First-principles data

Q: What does SevenNet-l3i5 (machine-learned potential) give for InGa3O6 (R3)?
A: The cell volume per atom is 10.8 Å³/atom.

Task: estimate the PBEsol result for LuScMn2O6 (P-3m1).
Answer: magnetic moment 0.77 μB per atom

Q: What does GW (G₀W₀@PBE) give for HgMg2SeTe2 (P3m1) (+2.4% biaxial strain in the (0001) plane)?
A: The theoretical direct gap Eg,dir is 0.823 eV.

Q: What does PBEsol give for Sc3Al2N5 (R-3m) (uniaxial strain ∥ [0001]: -1.5%, transverse dimensions constant) (remark: doubtful: the gap is so narrow that the bands may be crossed or inverted)?
A: The theoretical direct gap Eg,dir is 1.241 eV.

Q: What does PBE+D3(BJ) give for Cd3InAlO6 (R3m) (remark: doubtful: it includes the strain energy of another functional's geometry)?
A: The formation enthalpy is -1.36 eV atom⁻¹.

Task: estimate the WC result for a sheet of SbTaC2.
Answer: theoretical band gap 1.16 eV

Q: What does LDA (VWN) give for Mo2Re (Fmmm) (+1% equibiaxial strain in (001))?
A: The mean density of states in a window of roughly ±0.2 eV centred on EF is 0.893 states/eV per atom and the average Fermi velocity is 6.482 10⁵ m/s.

Task: estimate the revPBE result for BaCaHf2O6 (Pm).
Answer: theoretical band gap 3.44 eV

Q: What does MACE-MPA-0 (machine-learned potential) give for InB2As3 (P-3m1) (remark: doubtful: it includes the strain energy of another functional's geometry)?
A: The formation enthalpy is 0.24 eV atom⁻¹.

Task: estimate the r²SCAN result for RuCo2PdSi8 (Pmmm) (at 8 gigapascals).
Answer: mean density of states in a window of roughly ±0.4 eV centred on EF 0.261 states/eV per atom

Q: What does r²SCAN give for TiTaO4 (P-421m) (-0.75% equibiaxial strain in (001))?
A: The out-of-plane strain ε⊥ for the (001) orientation is 0.721 %.

Q: What does LDA give for 1T-HfSe2 (P-3m1)?
A: The cell volume per atom is 23.2 Å³/atom.

Task: estimate the LDA result for sphalerite-type CdSe.
Answer: bulk modulus K 58 GPa
As measured, CdSe (P63mc) has a bulk modulus of 53 GPa.

Task: estimate the PBEsol result for CoCu (P-6m2) (uniaxially strained by -1.6% along [11-20]).
Answer: mean density of states in a window of roughly ±0.2 eV centred on EF 1.025 states/eV per atom, average Fermi velocity 3.151 10⁵ m/s, near-EF spin polarization -67.81 %, maximum local spin moment 1.684 μ_B and strain energy Es 2.521 meV atom⁻¹

Task: estimate the LDA result for Zr4CN (P2/c).
Answer: formation enthalpy -1.16 eV atom⁻¹

Q: What does HSE06@PBE give for ZnSiN2 (P3m1) (+0.75% equibiaxial strain in (0001))?
A: The theoretical band gap is 2.16 eV.

Task: estimate the GFN1-xTB (tight binding) result for ZrS2 (Fm-3m).
Answer: cell volume per atom 20.4 Å³/atom

Q: What does LAK give for PtMn3 (Pm-3m) (on the lattice of PtNi3)?
A: The theoretical band gap is 0.00 eV.
As measured, unstrained PtMn3 (cubic L1_2, Pm-3m) has a band gap of 0 eV (metallic, no gap).

Q: What does PBE give for Ba2Ti2Co2As4O (I4/mmm) (-1.2% equibiaxial strain in (001))?
A: The cell parameter a is 3.990 Å, the unit cell dimension c is 27.41 Å, the volumetric mass density is 6.120 g/cm^3, the ⟨dNN⟩ is 2.497 Å, the shortest Ti–neighbor distance in the first coordination shell is 1.995 Å and the distance from Ti to its farthest first-shell neighbor is 1.995 Å.

Q: What does r2SCAN+D3(BJ) give for Ga8Se5S3 (Cm) (-3.6% equibiaxial strain in (100), other strain components zero)?
A: The mean in-plane stress (negative in compression) is -5.977 GPa.

Task: estimate the PET-OMAD-S (machine-learned potential) result for AuScSTe (R3m).
Answer: lowest optical phonon frequency at Γ (imaginary shown as negative) 20.45 cm^-1

Task: estimate the HSE06@PBE result for BaCaF4 (P4/mmm) (+2% equibiaxial strain in (001)).
Answer: theoretical band gap 8.31 eV

Task: estimate the MACE-MPA-0+D3(BJ) (machine-learned potential) result for GaAl3P3As (R3m).
Answer: cell volume per atom 20.8 Å³/atom

Task: estimate the PBE result for Ga4AlP5 (Imm2) (-0.5% biaxial strain in the (010) plane).
Answer: distance from Al to its farthest first-shell neighbor 2.378 Å and out-of-plane strain ε⊥ for the (010) orientation 0.269 %

Q: What does MACE-MPA-0 (machine-learned potential) give for CaSi (Fm-3m)?
A: The cell volume per atom is 28.5 Å³/atom.
In experiments on CaSi (Cmcm), the volume is 24.22 Å³/atom (diffraction).

Task: estimate the optB88-vdW result for WMoS4 (P-6m2) (+0.75% equibiaxial strain in (0001)).
Answer: cell volume per atom 18.7 Å³/atom

Q: What does PBEsol give for CdZn3S4 (P3m1) (+1.5% equibiaxial strain in (10-10))?
A: The theoretical direct gap Eg,dir is 1.225 eV.
Experimentally, Cd0.25Zn0.75S (alloy, P63mc) has a band gap of 3.2 eV (film, optical absorption).

Q: What does HSE06 give for Sb4PO4I (C2/m)?
A: The theoretical direct gap Eg,dir is 0.581 eV.

Q: What does r2SCAN+rVV10 give for SrNi5 (P6/mmm) (cell parameters taken from LaNi5)?
A: The theoretical band gap is 0.00 eV.

Task: estimate the PBEsol result for MnFePd3Ni3 (Pmmm) (uniaxially strained by +1.6% along [010]).
Answer: theoretical band gap 0.00 eV

Task: estimate the HSE06+D3(BJ)-ATM result for In2WO6 (P42/mnm) (+2% equibiaxial strain in (001), other strain components zero).
Answer: theoretical band gap 2.86 eV

Q: What does PBEsol give for Re2O4Cl5 (P1) (+1.5% equibiaxial strain in (001), other strain components zero)?
A: The maximum local spin moment is 0.719 μ_B.